formula & space group & system & observed & functional & V/N [A^3/atom] \\
\hline
CuSF & C2/m, No. 12 & - & - & rVV10 & 15.4 \\
TiTaRuCo3 & R3m & - & - & MACE-MPA-0 (machine-learned potential) & 13.4 \\
Ga2SbAs & P3m1 & 4 + 4 superlattice & - & r2SCAN & 25.8 \\
MgZnSe2 & Cmmm, No. 65 & periodic 1/1 multilayer & - & r2SCAN & 25.6 \\
LaFeGe3 & I4mm, No. 107 & - & volume 19.01 Å³/atom (295 K, diffraction) & PBEsol & 18.3 \\
ZrTiO4 & Pmma & 2 + 2 superlattice & - & HSE06 & 12.8 \\
Hf2TaNbSi2 & Pma2 & 2 + 2 superlattice & - & PET-MAD-S 1.6 (machine-learned potential) & 17.2 \\
Ba4AgAuO4F2 & C2/m, No. 12 & - & - & r2SCAN & 22.5 \\
PtAuIn3 & P2/c, No. 13 & periodic 2/2 multilayer & - & PBEsol & 20.9 \\
MoNi3Cu4 & P-4m2, No. 115 & - & - & r2SCAN & 11.6 \\
Mn3Fe3Co2 & Pmm2, No. 25 & periodic 1/1 multilayer & - & HSE06 & 9.8 \\
Ca2Ir2In & Immm, No. 71 & - & - & PBEsol & 21.5 \\
Ta5Nb5Mn2 & Pmma, No. 51 & periodic 2/2 multilayer & - & r2SCAN & 16.8 \\
LiScS2 & P3m1, No. 156 & - & - & MACE-MPA-0 (machine-learned potential) & 18.4 \\
MgZnC2N4 & R-3m, No. 166 & periodic 1/1 multilayer & - & PBEsol & 10.7 \\
ZnCdSe2 & R3m, No. 160 & periodic 1/1 multilayer & - & mBEEF & 26.3 \\
InAu2Sb & Amm2, No. 38 & - & - & BEEF-vdW & 23.5 \\
TaRhAu & I4mm, No. 107 & - & - & r2SCAN & 16.3 \\
V3Mo3Si2 & R32, No. 155 & periodic 1/1 multilayer & - & PET-OMAD-S (machine-learned potential) & 13.4 \\
Mg4RhNi2Ag & R-3m, No. 166 & - & - & r2SCAN & 14.9 \\
LuScNAs & P2/m, No. 10 & periodic 1/1 multilayer & - & PBEsol & 16.1 \\
MAX-phase Ti2GaN & - & - & - & r2SCAN & 12.9 \\
Pd4AgAuSn2 & P4/mmm, No. 123 & periodic 1/1 multilayer & - & PBEsol & 16.4 \\
Cd2In2BiSbSe2 & Pm & 2 + 2 superlattice & - & PBEsol & 32.0 \\